First-principles data

trigonal CdZn₇S₈ in #156 / DFT-r2SCAN / theoretical lowest direct band-gap energy E_dir 2.203 eV
Rh2O3(II)-type indium sesquioxide, ε_biax = +1.5% in the (010) plane / PET-OMat-S (machine-learned potential) / mean atomic volume 13.1 A^3/atom; vs measured: unstrained In2O3 (R-3c): volume = 12.61 Å³/atom (diffraction)
LaAgCdSb2 in P3m1, at 4 GPa / PET-OMat-S+D3(BJ) (machine-learned potential) (remark: without LO-TO splitting) / ω_max(Γ) 162 cm^-1
tetragonal MgScNO in #123 / DFT-r2SCAN / softest optical mode frequency at q = 0 (negative if unstable) 254.4 cm^-1 / lattice thermal conductivity (κxx + κyy + κzz)/3 at 300 K 26.84 W/mK / κL perpendicular to c at 300 K 27.08 W/mK / c-axis lattice thermal conductivity at 300 K 26.35 W/mK / Tr(κL)/3 at 300 K with zero isotopic mass variance 27.43 W/mK
CsBr in P63/mmc, started as P63/mmc / GW (G0W0@HSE06) / theoretical lowest direct band-gap energy E_dir 6.726 eV; vs measured: CsBr (Pm-3m): band gap = 7.3 eV
orthorhombic FePt₃B₂ in #42, constrained to the FeNi₃B₂ lattice / AM05 / net magnetization 0.05 μ_B/atom
ScAsS2 in P1 / DFT-r2SCAN / K0 30 GPa
monoclinic CdZn₂SeTe₂ in #3, +2.4% strain along [010], no Poisson relaxation / DFT-HSE06 / theoretical energy band gap 0.88 eV
hexagonal Mg₃AgGa₂Al₃ in #189 / DFT-HSE06 (remark: without LO-TO splitting) / ω_max(Γ) 278 cm^-1
LiZrPdIn in F-43m / DFT-r2SCAN / crystallographic density Dx 7.688 g/cm³ / mean nearest-neighbor separation 2.819 Å / a-axis lattice constant 6.511 Å / mean distance d_avg of the 8 nearest atoms from the In site 2.819 Å
tetragonal BaLaS₂F in #129 / TM / theoretical lowest direct band-gap energy E_dir 0.599 eV
tetragonal HfCoPt₂ in #123 / DFT-PBEsol (remark: doubtful: it relaxed to a cell whose proportions differ from the given one's by over 8%) / density of states N(E) averaged over approximately EF ± 0.4 eV 0.602 states/eV per atom / spin polarization around the Fermi energy -53.18 % / maximum site-projected spin moment 0.847 μB
monoclinic Pd₃TeS₃Se₂ in #8 / TPSS / density of states N(E) averaged over approximately EF ± 0.2 eV 0.398 states/eV per atom
orthorhombic LuHgOS in #67 / DFT-r2SCAN (remark: without LO-TO splitting) / ω_max(Γ) 528 cm^-1
monoclinic PtAuBi₃ in #11 / PET-OMat-S (machine-learned potential) / G_Hill 9.82 GPa / E_VRH 27.44 GPa / polycrystalline Poisson's ratio ν (Hill average) 0.397 / isotropic aggregate VP 2.142 km s⁻¹ / transverse acoustic velocity vT in polycrystalline form 0.886 km s⁻¹ / Debye temperature from elastic constants 99.43 K
orthorhombic Hf₂Nb₂CN₂ in #44 / DFT (LDA) / heat of formation -1.47 eV/atom
VB in Pnma / DFT-PBEsol / mean atomic volume 8.9 A^3/atom; vs measured: VB (Cmcm): volume = 9.16 Å³/atom (295 K, diffraction)
orthorhombic Sn₃GeO₈ in #71 / HISS / theoretical energy band gap 4.05 eV
tetragonal FeRuPt₂ in #123 / DFT-HSE06 (remark: doubtful: a missing or small moment may come from starting with too little spin, or none) / ΔH_mix relative to FePt (P4/mmm) and RuPt (P4/mmm) -51.84 meV atom⁻¹
tetragonal monostrontium ruthenate in #140, +1% biaxial strain parallel to (110), zero out-of-plane strain / DFT-r2SCAN / density of states N(E) averaged over approximately EF ± 0.2 eV 0.266 states/eV per atom / spin polarization around the Fermi energy -85.62 % / maximum site-projected spin moment 1.256 μB / E(ε) − E(0) 3.433 meV atom⁻¹ / average in-plane stress (σxx + σyy)/2 (tensile > 0) 4.378 GPa; vs measured: unstrained SrRuO3 (perovskite, Pnma): ordered moment = 1.4 μB (for Ru, neutron diffraction)
trigonal GaAl₂NP₂ in #156 / PET-OMAD-S (machine-learned potential) / elastic stiffness coefficient c44 40.62 GPa / polycrystalline Poisson's ratio ν (Hill average) 0.298 / empirical-model Hv 7.080 GPa / isotropic aggregate VP 7.049 km s⁻¹ / transverse acoustic velocity vT in polycrystalline form 3.780 km s⁻¹ / Debye temperature from elastic constants 490.3 K
trigonal Zn₄SSe₃ in #156 / DFT-PBEsol / heat of formation -0.70 eV/atom
Zn5Cu4 in I4/mmm, at 12 GPa / DFT-r2SCAN (remark: without LO-TO splitting) / ω_max(Γ) 237 cm^-1
tetragonal Ti₄Mn in #87 / DFT-r2SCAN / softest optical mode frequency at q = 0 (negative if unstable) 70.13 cm^-1